Simulation summary

Sr8ScAl3Ru4O24 (Pm-3m, cubic) by r²SCAN+U → calculated VBM–CBM gap 1.1 eV
silver orthovanadate (P21/c, monoclinic) by HSEsol → calculated VBM–CBM gap 2.5 eV
bismuth(III) phosphate (C2/c, monoclinic) by HSE06 → calculated VBM–CBM gap 4.0 eV [measured: BiPO4 (P21/c): optical gap = 3.8 eV (from a Tauc plot for an indirect gap, at an unstated temperature, by diffuse reflectance, on a powder)]
arsenic pentafluoride (I4/m, tetragonal) by HSE06 → calculated VBM–CBM gap 6.7 eV
Cu20Zn3Be7O40 (P3m1, trigonal) by HSE06 → calculated VBM–CBM gap 1.3 eV
InGaV2O6 (Pna21) by HSE06 → calculated VBM–CBM gap 2.5 eV
Al3WO6 (R32, rhombohedral) by HSE06 → calculated VBM–CBM gap 2.0 eV
Na2Cd12S15 (P1, triclinic), start: HSE06 by GW (G₀W₀@HSE06) → calculated VBM–CBM gap 2.1 eV
TiCu3Si3 (P4/nmm) by r²SCAN → calculated VBM–CBM gap 0.0 eV
YHfSnN3 (P3m1, trigonal) by r²SCAN+rVV10 → calculated VBM–CBM gap 1.3 eV
CsScGeSe4 (I-4) by HSE06 → calculated VBM–CBM gap 3.1 eV
ruthenium disulphide (Pnnm, orthorhombic) by r²SCAN+rVV10 → calculated VBM–CBM gap 1.0 eV [measured: RuS2 (pyrite, Pa-3): band gap = 1.3 eV (indirect, approximate, optical absorption)]